{"compound": "Ba2PtPdGa6", "space_group": "R-3m", "method": "r2SCAN+SOC", "D(E) averaged from about 0.4 eV below to about 0.4 eV above EF [states/eV per atom]": 0.262}
{"compound": "Ti5Co3Al2", "space_group": "P4/mmm", "method": "r2SCAN", "formation energy per atom [eV/atom]": -0.4}
{"compound": "Co2Pt3", "space_group": "I4/mmm", "method": "PBEsol", "length of lattice vector a [Å]": 2.685, "unit-cell parameter c [Å]": 18.58}
{"compound": "MnNiZn3Cd3", "space_group": "Amm2", "method": "PBEsol", "mean atomic volume [A^3/atom]": 15}
{"compound": "AgCu2O4", "space_group": "C2/c", "method": "vdW-DF2", "D(E) averaged from about 0.4 eV below to about 0.4 eV above EF [states/eV per atom]": 0.414}
{"compound": "KZrF5", "space_group": "Immm", "method": "SevenNet-l3i5+D3(BJ) (machine-learned potential)", "mean atomic volume [A^3/atom]": 21, "observed": "KZrF5 (P-1): volume = 13.64 Å³/atom (293 K, diffraction)"}
{"compound": "Cs3Ag3P2", "space_group": "R-3m", "method": "PET-OMat-S+D3(BJ) (machine-learned potential)", "formation energy per atom [eV/atom]": -0.3}
{"compound": "Mo3WSe4S4", "space_group": "Cm", "method": "rev-vdW-DF2", "calculated band gap Eg [eV]": 0.9}
{"compound": "CaMgS2O8", "space_group": "P-3m1", "system": "Au-for-Mg substitution, 1/6 substitution", "method": "PBEsol+U", "net magnetic moment of the simulation cell (spin only) [Bohr magnetons]": 1, "maximum site-projected spin moment [Bohr magnetons]": 0.500}
{"compound": "Zr5N2", "space_group": "P-1", "method": "LDA", "D(E) averaged from about 0.4 eV below to about 0.4 eV above EF [states/eV per atom]": 0.721}
{"compound": "NbW3SSe7", "space_group": "Pm", "system": "neutral Se-on-W antisite (site 2 of 3), 24 atoms per supercell, pure elements as reference", "method": "rev-vdW-DF2", "remark": "doubtful: it includes the strain energy of another functional's geometry", "energy of formation [eV]": 4.6}
{"compound": "Sr4P2ClBr", "space_group": "P2/m", "method": "LDA", "remark": "doubtful", "electron effective mass m* [m0]": 0.39}
{"compound": "LiLa2FeO6", "space_group": "R-3", "system": "Pd-for-Fe substitution, 1/4 substitution", "method": "AM05", "remark": "not the ground state", "net magnetic moment of the simulation cell (spin only) [Bohr magnetons]": 10, "maximum site-projected spin moment [Bohr magnetons]": 2.253}
{"compound": "AcFePb2O6", "space_group": "R3", "method": "HSE06", "calculated largest spacing between adjacent energy levels near the Fermi level [eV]": 1.909, "calculated E_LUMO − E_HOMO [eV]": 1.909, "maximum site-projected spin moment [Bohr magnetons]": 4.206}
{"compound": "(110) Co2Ni2GeSi3 surface", "space_group": "Fmm2", "system": "8.8 Å slab", "method": "HISS", "D(E) averaged from about 0.2 eV below to about 0.2 eV above EF [states/eV per atom]": 0.149, "maximum site-projected spin moment [Bohr magnetons]": 1.651}
{"compound": "CoAsS", "space_group": "Pmn21", "method": "HSE06", "D(E) averaged from about 0.4 eV below to about 0.4 eV above EF [states/eV per atom]": 0.009}
{"compound": "(110) Nb5WMn4 surface", "space_group": "P4/mmm", "system": "8.7 Å slab", "method": "r2SCAN", "D(E) averaged from about 0.2 eV below to about 0.2 eV above EF [states/eV per atom]": 0.757, "spin polarisation near the Fermi level [%]": -9.50, "maximum site-projected spin moment [Bohr magnetons]": 3.253}
{"compound": "(110) PdAuIn2 surface", "space_group": "Fm-3m", "system": "4.7 Å slab", "method": "HSE06", "remark": "doubtful", "D(E) averaged from about 0.2 eV below to about 0.2 eV above EF [states/eV per atom]": 0.257}
{"compound": "(001) MgSi2O5 surface", "space_group": "Cmcm", "system": "9.6 Å slab", "method": "HSE06", "mean nearest-neighbour (NN) spacing [Å]": 1.681, "film thickness (nucleus to nucleus) [Å]": 8.761, "min. internuclear distance [Å]": 1.548}
{"compound": "Hf2CBi", "space_group": "P63/mmc", "method": "SOGGA", "D(E) averaged from about 0.2 eV below to about 0.2 eV above EF [states/eV per atom]": 0.439}
{"compound": "ordered CdS0.75Se0.25", "space_group": "P-4m2", "system": "neutral Cd vacancy (next to 2 S and 2 Se), 32-atom supercell", "method": "r2SCAN", "mean radial displacement of the defect's first coordination shell (positive outward) [Å]": -0.084, "max. displacement of host atoms [Å]": 0.204}
{"compound": "CaFe2SiP", "space_group": "I4mm", "system": "neutral Si vacancy, 25-atom supercell", "method": "r2SCAN", "remark": "doubtful", "mean radial displacement of the defect's first coordination shell (positive outward) [Å]": -0.138, "max. displacement of host atoms [Å]": 0.181}
{"compound": "ScIn6GaN8", "space_group": "C2/m", "system": "neutral N vacancy (site 4 of 4), 32-atom cell, from the pure elements", "method": "SevenNet-0 (machine-learned potential)", "energy of formation [eV]": 1.1}
{"compound": "ZrV2WN2", "space_group": "Pmma", "method": "MACE-MPA-0 (machine-learned potential)", "mean atomic volume [A^3/atom]": 12}
{"compound": "(11-20) Co2Pd2Ni surface", "space_group": "R3m", "system": "5.2 Å slab", "method": "HSE12s", "calculated band gap Eg [eV]": 0.0}
{"compound": "CsCaCO3F", "space_group": "P-62m", "method": "r2SCAN", "length of lattice vector a [Å]": 9.300, "unit-cell parameter c [Å]": 4.558, "observed": "a = 9.3, c = 4.54 Å"}
{"compound": "Hf2TiS4Se2", "space_group": "P-3m1", "system": "Bi substituting for Se, 1 in 8", "method": "HSE06+D3(BJ)", "calculated E_LUMO − E_HOMO [eV]": 0.000}
{"compound": "(010) In3GaNAs3 surface", "space_group": "Cm", "system": "8.1 Å slab", "method": "HSE06", "IP [eV]": 5.5}
{"compound": "(110) FeRh2In surface", "space_group": "Fm-3m", "system": "4.4 Å slab", "method": "vdW-DF-cx", "net spin moment [Bohr magnetons per atom]": 1.1}
{"compound": "Au4In3SnSb4", "space_group": "Cm", "system": "Ge-for-In substitution (next to 4 Au, 3 Sb and 3 Sn), 1/9 substitution", "method": "PBEsol", "D(E) averaged from about 0.4 eV below to about 0.4 eV above EF [states/eV per atom]": 0.367}
{"compound": "(100) NbFeNi2 surface", "space_group": "I4/mmm", "system": "9.0 Å slab", "method": "optB86b-vdW", "calculated band gap Eg [eV]": 0.0}
{"compound": "(010) Y6Bi5Te surface", "space_group": "C2/m", "system": "19.8 Å slab", "method": "r2SCAN", "D(E) averaged from about 0.2 eV below to about 0.2 eV above EF [states/eV per atom]": 0.311}